We ran SevenNet-l3i5 (machine-learned potential) on Zr2PtNiSi4 [Pm] (remark: without LO-TO splitting) and found that its highest Γ-point phonon frequency is 391 cm⁻¹.
We ran PBE+D3(BJ) on the cadmium tin sulfide CdSnS2 [R3m, #160] ([1-100] axis strained uniaxially by -1.5%) and found that its calculated direct gap E_g,dir is 0.657 eV.
We ran r2SCAN on Pt2Pd2GeSi3 [Pm] (+1.5% shear strain between [100] and [010]) and found that its mean density of states in a window of roughly ±0.2 eV centred on E_F is 0.240 states/eV per atom, its E(ε) − E(0) is 0.763 meV/atom and its stress in shear is 1.071 GPa.
We ran rSCAN on Si2GeSn [R3m, #160] (+2.4% uniaxial deformation along [1-100], cell otherwise fixed) and found that its E(ε) − E(0) is 5.806 meV/atom and its applied uniaxial stress (σ > 0 for tension) is 3.113 GPa.
We ran PBEsol on Li2TaNbO6 [C2] (+2% uniaxial strain along [010]) and found that its average electron effective mass is 2.07 m_0.
When Pb2Si3C3Sn2 [R3m] is calculated with PBEsol, the mean density of states in a window of roughly ±0.2 eV centred on E_F is 0.229 states/eV per atom.
We ran HSE06@PBE on anti-K2NiF4-type Sr4Sb2O and found that its calculated energy gap is 1.69 eV.
When Sn5Si3 [P3m1] (+0.75% biaxial strain in the (0001) plane) is calculated with LAK, the mean density of states in a window of roughly ±0.2 eV centred on E_F is 0.106 states/eV per atom.
We ran PBEsol on the indium sodium oxide InNaO [P4/mmm, #123] (remark: without LO-TO splitting) and found that its highest Γ-point phonon frequency is 292 cm⁻¹.
We ran PBE on the iron nickel boride FeNiB [Fmmm, #69] (+3% uniaxial deformation along [001], cell otherwise fixed) and found that its mean density of states in a window of roughly ±0.2 eV centred on E_F is 0.776 states/eV per atom, its spin polarization near E_F is -15.16 % and its maximum atom-resolved spin moment is 1.835 μB.
When SnGe7Si2 [R3m, #160] ((0001) biaxial strain, ε = +2%) is calculated with PBE, the lattice parameter a is 4.171 Å, the lattice constant c is 49.86 Å, the density ρ is 4.530 g/cm3, the average nearest-neighbor distance ⟨d_NN⟩ is 2.495 Å, the minimum distance from Si to its nearest neighbors is 2.435 Å and the d_max from Si to its first coordination shell is 2.632 Å.
We ran PBE on Cd3Pr [R-3m] and found that its net spin moment is 0.00 μB/atom.
When the lanthanum copper oxide LaCuO2 [P3m1, #156] is calculated with rSCAN, the density of states at the Fermi energy is 0.082 states/eV per atom.
When Zr2WSiO8 [R3m] is calculated with PBEsol, the volume per atom is 26.0 A^3/atom.
When the lead zirconium titanium oxide Pb3ZrTi2O9 [P4mm, #99] ([110] axis strained uniaxially by +1%) is calculated with PBE, the volume per atom is 14.3 A^3/atom.
We ran PBEsol on Mo3Nb3CN5 [P4mm, #99] and found that its volume per atom is 10.2 A^3/atom.
We ran PBEsol on CuAu-ordered InGaSb2 and found that its density ρ is 5.652 g/cm3, its average nearest-neighbor distance ⟨d_NN⟩ is 2.704 Å, its lattice parameter a is 4.458 Å, its lattice constant c is 6.327 Å and its mean distance between the antimony site and the 4 closest atoms is 2.735 Å.
When the magnesium gallium antimonide Mg4GaSb [R-3m, #166] is calculated with LDA, the mean density of states in a window of roughly ±0.2 eV centred on E_F is 0.141 states/eV per atom.
We ran PBEsol on tantalum(V) oxide [Pbam, #55] ((001) biaxial strain, ε = -1%) (remark: without LO-TO splitting) and found that its highest Γ-point phonon frequency is 1018 cm⁻¹.
When cubic SrTiO3 [Pm-3m] is calculated with MACE-MPA-0 (machine-learned potential) (remark: without LO-TO splitting), the highest Γ-point phonon frequency is 501 cm⁻¹. When SrTiO3 (Pm-3m) is measured, the highest zone-centre phonon is 544 cm⁻¹ (cubic perovskite, single crystal, 300 K, infrared ellipsometry).
When the barium strontium nickel oxide BaSrNiO3 [C2/c, #15] is calculated with r2SCAN, the net spin moment is 0.00 μB/atom.
We ran PBE on Na2TaNbO6 [R3] and found that its B_0 is 78 GPa.
We ran PBEsol on the tantalum aluminum carbide Ta2Al3C4 [P63/mmc, #194] (pressure: 5 GPa) and found that its calculated energy gap is 0.00 eV.
When LiBaGaF6 [P-31c] (+1% uniaxial strain along [0001]) is calculated with PBE, the calculated energy gap is 6.15 eV.
When FeCoB2 [Pmn21] is calculated with r2SCAN+rVV10, the net spin moment is 0.31 μB/atom.
We ran WC on the vanadium nickel silicide VNiSi [F-43m, #216] (keeping the TaNiSi lattice) and found that its mean density of states in a window of roughly ±0.2 eV centred on E_F is 1.409 states/eV per atom, its average v_F is 1.163 10⁵ m/s, its spin polarization near E_F is 88.34 % and its maximum atom-resolved spin moment is 0.850 μB.
We ran PBEsol on CsSnClI2 [Pmmm] (-0.5% biaxial strain in the (001) plane) and found that its volume per atom is 40.4 A^3/atom.
When the indium aluminum antimonide InAlSb2 [P3m1, #156] (+1.5% uniaxial deformation along [11-20], cell otherwise fixed) is calculated with PET-MAD-S 1.6 (machine-learned potential) (remark: without LO-TO splitting), the highest Γ-point phonon frequency is 306 cm⁻¹.
When Ta2VCN2 [Pm, #6] is calculated with MACE-MPA-0 (machine-learned potential), the G_VRH is 67.80 GPa, the Young's modulus E in the Hill approximation is 184.1 GPa, the VRH Poisson's ratio is 0.357, the polycrystalline longitudinal elastic wave velocity v_l is 5.151 km s⁻¹, the v_t (polycrystal) is 2.427 km s⁻¹ and the θ_D from elastic constants is 366.9 K.
We ran RPBE on LaYSc2O6 [P4/mmm] and found that its calculated energy gap is 2.63 eV.
We ran PBEsol on CaZn2Sb2 [P-3m1] (at 1 GPa) and found that its volume per atom is 24.3 A^3/atom. When CaZn2Sb2 (P-3m1) at ambient pressure is measured, the volume is 25.50 Å³/atom (diffraction).
When intermetallic Ti2NbCo2Al3 [Pmm2, #25] ([100] axis strained uniaxially by -2.4%) is calculated with PBE, the lattice parameter a is 3.932 Å, the lattice constant b is 4.045 Å, the lattice constant c is 7.324 Å, the density ρ is 5.523 g/cm3, the average nearest-neighbor distance ⟨d_NN⟩ is 2.586 Å and the minimum distance from Nb to its nearest neighbors is 2.585 Å.